compound  space group  theory  result  observed
Ge1 I2 Sc2  R3̄m  strained cells' levels (r2SCAN, without spin-orbit coupling)  hole deformation potential 2.2 eV  -
inverse Heusler Fe₂CoSi  -  DFT (r2SCAN)  maximum magnetic moment on an individual atom 2.81 μB; saturation magnetization 1.42 T; absolute DOS spin polarization at EF 15 %; energy change from FM to the most stable non-FM ordering 127 meV per magnetic atom  saturation moment per atom = 1.22 μB (polycrystal, 5 K, SQUID magnetometry at 5 T)